First-principles data

formula, space group, theory, total magnetic moment per atom [Bohr magnetons per atom], experimental value
ZrMn2CP, Cmcm, r2SCAN meta-GGA, 0.00, -
tetragonal Li4EuN2, "I41/amd, no. 141", r2SCAN meta-GGA, 1.00, -
rhombohedral Ba2La2NiW2O12, "R-3m, no. 166", r2SCAN+U, 0.11, "Ba2La2NiW2O12 (R-3): saturation moment per atom = 0.1053 μB (powder, 2 K, DC magnetisation)"
cubic Mn3Co20B6, "Fm-3m, no. 225", r2SCAN meta-GGA, 1.30, "Mn3Co20B6 (alloy, Fm-3m): saturation moment per atom = 0.6931 μB (6 K, SQUID magnetometry)"
trigonal BiTiGeO6, "P-31c, no. 163", r2SCAN meta-GGA, 0.00, -
trigonal RbSrCeCl6, "P-31c, no. 163", r2SCAN+U, 0.11, -
tetragonal Sr8InBi5, "I-4, no. 82", r2SCAN+rVV10, 0.14, -
monoclinic Na2PuSnCl8, "P2/m, no. 10", r2SCAN+U, 0.00, -
triclinic La2CuNiO6, "P-1, no. 2", r2SCAN+U, 0.00, -
monoclinic Li2AgCuF6, "P21/c, no. 14", r2SCAN+U, 0.00, -
monoclinic Zr8Fe2Pd, "C2/m, no. 12", r2SCAN meta-GGA, 0.00, -
Ba2PdUS5, Cmc21, r2SCAN+rVV10, 0.14, -
tetragonal AgNi2VS4, "P-42m, no. 111", r2SCAN meta-GGA, 0.00, -
monoclinic MnWO4, "C2/c, no. 15", r2SCAN+U, 0.00, -
tetragonal Mn3Ni, "P4/mmm, no. 123", r2SCAN meta-GGA, 1.20, -
tetragonal Mn4Co3Rh, "I4/mmm, no. 139", r2SCAN meta-GGA, 2.04, -
cubic Ti2NbMo, "F-43m, no. 216", r2SCAN meta-GGA, 0.56, -
tetragonal CoNi2PtN, "P4/mmm, no. 123", r2SCAN meta-GGA, 0.65, -
orthorhombic Fe5Ge3, "Cmcm, no. 63", r2SCAN meta-GGA, 0.00, "Fe5Ge3 (B8_2, P63/mmc): saturation moment per atom = 1 μB (0 K)"
rhombohedral K4PaU3Se8, "R-3m, no. 166", r2SCAN+rVV10, 0.69, -
CrCl3·6H2O, R-3c, r2SCAN+U+rVV10, 0.14, -
tetragonal Pd5Pt3, "I-4m2, no. 119", r2SCAN meta-GGA, 0.30, -
Ti3Bi2, R-3m, r2SCAN meta-GGA, 0.00, -
Rb2Co3S4, Ibam, r2SCAN meta-GGA, 0.00, -
tetragonal CaY2Zn, "P4/mmm, no. 123", r2SCAN meta-GGA, 0.00, -
triclinic FeP3O9, "P-1, no. 2", r2SCAN+U, 0.00, -
tetragonal ScNiPt4Ga2, "P4/mmm, no. 123", r2SCAN meta-GGA, 0.05, -
tetragonal PdPu2N2, "I4/mmm, no. 139", r2SCAN meta-GGA, 0.00, -
monoclinic Co5Pt, "Cm, no. 8", r2SCAN meta-GGA, 1.60, -
W2Fe3Co, P63/mmc, r2SCAN meta-GGA, 1.56, -
Li4Y3NpSe8, R-3m, r2SCAN meta-GGA, 0.00, -
tetragonal C8H8Br2CoN4, "I4122, no. 98", r2SCAN+rVV10, 0.00, -